Calculated properties

vanadium oxide V2O5 (No. 139)
functional: MACE-MPA-0 (machine-learned potential)
volume per atom: 16.0 Å3/atom
lab value: V2O5 (Pmmn): volume 12.80 Å³/atom (292 K, diffraction)

Mn-Co compound Mn2Co (No. 69)
functional: PBEsol
density: 8.828 g/cm^3
mean NN distance: 2.370 Å
unit-cell parameter a: 2.678 Å
b-axis lattice constant: 3.955 Å
cell length c: 11.99 Å
mean distance between the manganese site and the 8 closest atoms: 2.391 Å

Sb2Te3, sheet
functional: PBE
remark: without LO-TO splitting
highest phonon wavenumber at q = 0 (without LO–TO splitting): 169 cm^-1

titanium vanadium niobium oxide TiV2NbO8 (No. 35), under +3.38% shear between [001] and [100]
functional: PBEsol
density of states N(E) averaged over approximately E_F ± 0.4 eV: 0.382 states/eV per atom
electron spin polarization in an energy window around E_F: 82.37 %
largest on-site spin moment: 1.380 μB
energy relative to the unstrained structure: 4.013 meV/atom
τ: 3.650 GPa

CdI2, sheet
functional: PBEsol
mean NN distance: 2.976 Å
thickness between the outermost atoms: 3.411 Å
unit-cell parameter a: 4.225 Å
mean distance between the cadmium site and the 6 closest atoms: 2.976 Å

CdIn2GeO6 (P-6m2)
functional: WC
remark: doubtful: it includes the strain energy of another functional's geometry
E_f: -1.34 eV atom⁻¹

AgNiPdSn (P3m1)
functional: PBE
E_f: 0.13 eV atom⁻¹

tungsten sulfide WS2, isolated sheet
functional: r²SCAN
electron effective mass: 0.29 m₀

NbS2Te2W, isolated sheet
functional: MACE-MPA-0 (machine-learned potential)
E_f: -0.57 eV atom⁻¹

FeWS3Se (P3m1), at 1 GPa
functional: rev-vdW-DF2
volume per atom: 17.2 Å3/atom

HfO8SiTiZr (No. 3), -1% isotropic strain within the (100) plane
functional: LDA
volume per atom: 11.5 Å3/atom

scandium indium nitride ScInN2 (No. 160)
functional: PET-OMat-S+D3(BJ) (machine-learned potential)
C44: 35.49 GPa
Poisson's ratio from the Hill-averaged bulk and shear moduli: 0.344
longitudinal wave speed c_L in a polycrystal: 6.123 km s⁻¹
polycrystalline transverse sound velocity: 2.983 km s⁻¹
Debye characteristic temperature from elastic data: 404.5 K